DFT results

According to PBE, CInMn₃ in R-3m has a largest atomic moment of 1.66 μB, a magnetisation of 0.00 T, a size of the spin polarisation at Fermi level of 0.0 % and a lead of parallel spins over the best other order of -10 meV per magnetic atom. At the r2SCAN level, CsO₂Ru in I-42d shows a largest atomic moment of 1.35 μB, a magnetisation of 0.00 T, a size of the spin polarisation at Fermi level of 0.0 % and a lead of parallel spins over the best other order of -115 meV per magnetic atom. At the PBE level, BiGd₅Pd₂ in I4/mcm shows a largest atomic moment of 7.05 μB, a magnetisation of 0.40 T, a size of the spin polarisation at Fermi level of 2 % and a lead of parallel spins over the best other order of -1 meV per magnetic atom. At the PBE level, B₆Gd₂Os in Pmma shows a largest atomic moment of 6.90 μB, a magnetisation of 1.65 T, a size of the spin polarisation at Fermi level of 42 % and a lead of parallel spins over the best other order of 1 meV per magnetic atom. At the r²SCAN+U level, CuF₆Ni in R32 shows a largest atomic moment of 1.51 μB, a magnetisation of 0.13 T and a lead of parallel spins over the best other order of -56 meV per magnetic atom. At the r²SCAN+U level, cobalt trifluoride in Pbam shows a largest atomic moment of 3.09 μB, a magnetisation of 0.00 T and a lead of parallel spins over the best other order of -198 meV per magnetic atom. As measured, CoF3 (R-3c) has an ordered moment of 4.4 μB (for Co, 4.2 K). According to r²SCAN+U, Ca₄Co₃O₉ in P1 (remark: the magnetic order is undecided) has a largest atomic moment of 1.21 μB, a magnetisation of 0.00 T and a lead of parallel spins over the best other order of -1 meV per magnetic atom. According to PBE, CuLiMn₃S₄ in Pban has a largest atomic moment of 3.66 μB, a magnetisation of 0.00 T and a lead of parallel spins over the best other order of -545 meV per magnetic atom. At the r²SCAN+U level, Cl₂Fe₂O₅Sr₃ in I4/mmm shows a largest atomic moment of 3.76 μB, a magnetisation of 0.00 T and a lead of parallel spins over the best other order of -299 meV per magnetic atom. Measurements on Cl2Fe2O5Sr3 (I4/mmm) find an ordered moment of 4.4 μB (for Fe, at a low temperature, by neutron diffraction, on a powder). At the r²SCAN+rVV10 level, F₆HfTi in R-3 shows a largest atomic moment of 1.38 μB, a magnetisation of 0.20 T and a lead of parallel spins over the best other order of 42.3 meV per magnetic atom. At the r2SCAN level, Co₂Ge₂La in I4/mmm shows a largest atomic moment of 1.15 μB, a magnetisation of 0.00 T, a size of the spin polarisation at Fermi level of 0.0 % and a lead of parallel spins over the best other order of -26 meV per magnetic atom. According to PBE, Eu₂GaGdS₅ in P-1 has a largest atomic moment of 6.80 μB, a magnetisation of 0.37 T, a size of the spin polarisation at Fermi level of 77 % and a lead of parallel spins over the best other order of -12 meV per magnetic atom.